{"formula": "SnTl2Cl2F4", "sg": "C2/m, No. 12", "xc": "r2SCAN+rVV10", "distance to the next valence band [eV]": 0.15}
{"formula": "Ru3Zr2Hf", "sg": "P-3m1, No. 164", "xc": "r2SCAN", "formation energy [eV per atom]": -0.77}
{"formula": "Ga3ZnCa3", "sg": "C2/m, No. 12", "xc": "r2SCAN", "states at the Fermi level per eV per atom of its element (Ca 3d)": 0.40, "states at the Fermi level per eV per atom of its element (Zn 3d)": 0.013, "states at the Fermi level per eV per atom of its element (Ga 4s)": 0.026, "states at the Fermi level per eV per atom of its element (Ga 4p)": 0.67}
{"formula": "MnScSi2", "sg": "Pbam, No. 55", "xc": "r2SCAN", "net magnetic moment [μB per atom]": 0.00}
{"formula": "BiPt4Pd2", "sg": "C2/m, No. 12", "xc": "r2SCAN", "bulk modulus [GPa]": 188}
{"formula": "MnCa2SbO6", "sg": "P-1, No. 2", "xc": "r2SCAN+U", "bulk over shear modulus": 1.88, "longitudinal sound speed [km/s]": 7.27, "transverse sound speed [km/s]": 4.06, "mean sound speed [km/s]": 4.52, "Debye temperature [K]": 592, "minimum lattice thermal conductivity [W/(m K)]": 1.7}
{"formula": "Cs2MnZrS4", "sg": "Fddd", "xc": "r2SCAN+rVV10", "formation energy [eV per atom]": -1.54}
{"formula": "Ti3Co4Ge4", "sg": "Immm", "xc": "r2SCAN", "mean Bader charge (Ti) [e]": 1.42, "mean Bader charge (Co) [e]": -0.35, "mean Bader charge (Ge) [e]": -0.71}
{"formula": "BiTlP2S6", "sg": "P21, No. 4", "xc": "HSE06", "calculated least direct gap [eV]": 2.71, "calculated band gap with spin-orbit coupling [eV]": 1.88, "calculated least direct gap with spin-orbit coupling [eV]": 2.05, "experimental value": "band gap 1.81 eV (optical), optical gap 1.81 eV (at 298 K, by diffuse reflectance)"}
{"formula": "MgZn3Ga", "sg": "P21/m", "xc": "r2SCAN", "mean Bader charge (Mg) [e]": 1.54, "mean Bader charge (Zn) [e]": -0.37, "mean Bader charge (Ga) [e]": -0.43}
{"formula": "AlAg2Li", "sg": "Fm-3m, No. 225", "xc": "r2SCAN", "interband ε2 (0.5 eV)": 48, "interband ε2 (0.75 eV)": 18, "interband ε2 (1 eV)": 6.0, "interband ε2 (1.25 eV)": 2.9, "interband ε2 (1.5 eV)": 1.6, "interband ε2 (2 eV)": 1.3}
{"formula": "MoPb2RbF8", "sg": "P2/m, No. 10", "xc": "HSE06", "calculated band gap [eV]": 3.43}